Formula, Space group, Method, Volume [Å³ per atom], measured
C6H16O4P2, P-1, r2SCAN+D3(BJ), 8.6, "volume 9.21 Å³/atom (294 K, diffraction)"